In experiments on Tl2O (R-3m), a = 3.516, c = 37.67 Å (trigonal). When Tl₂O in No. 166 is calculated with BEEF-vdW, the cell length a is 3.680 Å and the c-axis lattice parameter is 40.557 Å.
Experiment gives LiZnP (F-43m) a = 5.77 Å (C1 type). We ran PBEsol on LiZnP in No. 216 and found that its cell length a is 5.669 Å.
Experimentally, Ni4B3 (Pnma) has a = 11.954, b = 2.982, c = 6.568 Å (diffraction, on the paper's own axes). When o-Ni₄B₃ is calculated with PBEsol, the cell length a is 11.802 Å, the lattice constant b is 2.981 Å and the c-axis lattice parameter is 6.489 Å.
Experimentally, ZrAl3 (I4/mmm) has a = 4.01, c = 17.32 Å (tetragonal). When D023 ZrAl₃ in No. 139 is calculated with r²SCAN, the cell length a is 4.001 Å and the c-axis lattice parameter is 17.230 Å.
Measurements on CsDyZnTe3 (Cmcm) find a = 4.384, b = 16.709, c = 11.619 Å (153 K, diffraction, on the paper's own axes). We ran optB88-vdW on CsDyZnTe₃ in No. 63 and found that its cell length a is 4.411 Å, its lattice constant b is 16.747 Å and its c-axis lattice parameter is 11.666 Å.
In the lab, PtSi (Pnma) shows a = 5.61, b = 3.6, c = 5.95 Å (powder, X-ray diffraction, on the paper's own axes). We ran r²SCAN on MnP-type PtSi and found that its cell length a is 5.635 Å, its lattice constant b is 3.604 Å and its c-axis lattice parameter is 5.953 Å.
As measured, Cr2(SO4)3 (R-3) has a = 8.124, c = 21.944 Å (diffraction). We ran r²SCAN on Cr2(SO4)3 in R-3 and found that its cell length a is 8.135 Å and its c-axis lattice parameter is 22.073 Å.
In the lab, CrC6O6 (Pnma) shows a = 11.769, b = 11.092, c = 6.332 Å (diffraction, on the paper's own axes). We ran r2SCAN+D3 on CrC₆O₆ in No. 62 (remark: D3 may have made this false) and found that its cell length a is 11.353 Å, its lattice constant b is 10.815 Å and its c-axis lattice parameter is 6.135 Å.
As measured, NbCr2 (Fd-3m) has a = 6.986 Å (MgCu2 type). We ran r²SCAN on cubic Laves phase NbCr₂ and found that its cell length a is 6.917 Å.
As measured, TlMnCl3 (Pm-3m) has a = 5.025 Å (G0, cubic perovskite, 297 K). When cubic perovskite TlMnCl3 in Pm-3m is calculated with r2SCAN0, the cell length a is 5.025 Å.
As measured, Mg2SiO4 (Pnma) has a = 10.193, b = 5.977, c = 4.752 Å (296 K, diffraction, on the paper's own axes). We ran vdW-DF3-opt2 on forsterite (Mg2SiO4) in Pnma and found that its cell length a is 10.217 Å, its lattice constant b is 5.995 Å and its c-axis lattice parameter is 4.776 Å.
When KTiO(AsO4) (Pna21) is measured, a = 13.13, b = 6.581, c = 10.781 Å (diffraction, on the paper's own axes). We ran LDA on KTiO(AsO₄) in No. 33 and found that its cell length a is 12.959 Å, its lattice constant b is 6.485 Å and its c-axis lattice parameter is 10.663 Å.
When Ba3ZnSb2O9 (P63/mmc) is measured, a = 5.857 Å (6-layer polytype, 295 K, powder X-ray diffraction). When 6H-perovskite Ba₃ZnSb₂O₉ is calculated with r2SCAN0, the cell length a is 5.833 Å and the c-axis lattice parameter is 14.389 Å.
When Na2Ti2Sb2O (I4/mmm) is measured, a = 4.153, c = 16.56 Å (diffraction). When Na₂Ti₂Sb₂O in No. 139 is calculated with HSE06, the cell length a is 4.198 Å and the c-axis lattice parameter is 16.432 Å.
Experiment gives KCu3S2 (C2/m) a = 14.773, b = 3.946, c = 8.182 Å (single crystal, X-ray diffraction, on the paper's own axes). When KCu3S2 in C2/m is calculated with PBEsol, the cell length a is 14.352 Å, the lattice constant b is 3.823 Å, the c-axis lattice parameter is 8.164 Å and the β is 113.04 °.
We ran LDA on delta-Y₂S₃ in No. 11 and found that its cell length a is 10.011 Å, its lattice constant b is 3.945 Å, its c-axis lattice parameter is 17.240 Å and its β is 98.70 °.